Crystal, Space group, Case, expt., Method, Remark, Result
PbSnS2, Amm2, +1% (001) biaxial strain, unstrained PbSnS2 (Pnma): optical gap 1.05 eV, RS-DDH, -, computed band gap 1.10 eV
PtAu2Fe4, Cmmm, -, -, PBEsol, -, density of states within about 0.2 eV of the Fermi level 0.844 states/eV per atom; spin polarisation near the Fermi level -59.61 %; largest spin moment on one atom 2.650 μB
PdAs2F12, P-1, -, -, HSE06, -, computed smallest direct gap 2.848 eV
SnSi4C, P3m1, -, -, LDA, -, density of states within about 0.4 eV of the Fermi level 0.212 states/eV per atom
KIn3Sb2Te2, P-4m2, -, -, r2SCAN, -, lowest optical phonon at the zone centre (negative if imaginary) 17.54 cm⁻¹
CoGe2, P42/mnm, +1% biaxial strain in the (001) plane, -, AM05, -, "density of states within about 0.2 eV of the Fermi level 0.537 states/eV per atom; energy relative to the unstrained cell 1.983 meV/atom; mean in-plane stress, positive in tension 2.068 GPa"
CaCdO2, P4/mmm, -, "Cd0.5Ca0.5O (alloy, Fm-3m): optical gap 2.83 eV", HSE06, -, computed band gap 1.75 eV
Sr2Rh4NiP3, P-4m2, +2% (100) biaxial strain, -, PBEsol, -, lattice constant c 9.828 Å; density 7.377 g/cm³; mean distance to the nearest neighbour 2.518 Å; shortest distance from Rh to its first shell of neighbours 2.347 Å; longest distance from Rh to its first shell of neighbours 2.494 Å; strain normal to the (100) plane -2.308 %
FePt2Ni, P4/mmm, -, -, HISS, -, computed band gap 0.00 eV
CoNi4Fe3, I4/mmm, in the unit cell of CoPt4Fe3, -, HSE06, "doubtful: the cells may be in different spin or electronic states, so their differences needn't come from the stated change", net moment 1.64 μB per atom
TaFePt2, I4/mmm, magnetic configuration: parallel, -, WC, -, net moment 0.58 μB per atom
yttrium scandate, Pnma, +1.5% axial strain in the [100] direction, -, DD-PBE0, -, onset of strong absorption (10 per μm) 6.886 eV; reflectance at 589 nm 10.90 %; refractive index at 589 nm 1.986; extinction coefficient at 589 nm 0.000; refractive index at 193 nm 2.518; extinction coefficient at 193 nm 0.000
Sr2Li2TiSe5, C2/m, -, -, SevenNet-l3i5 (machine-learned potential), -, bulk modulus 36 GPa
PdTa2O6, P42/mnm, on the lattice of NiTa2O6, -, EV93, "doubtful: a missing or small moment may come from starting with too little spin, or none", density of states within about 0.4 eV of the Fermi level 0.460 states/eV per atom
TeSe, F-43m, -, -, PET-OMAD-S (machine-learned potential), -, energy relative to the P1 structure 539.1 meV/atom
YVO3, Pm-3m, -, YVO3 (Pnma): volume 11.14 Å³/atom (diffraction), SevenNet-l3i5 (machine-learned potential), -, volume 11.8 Å³ per atom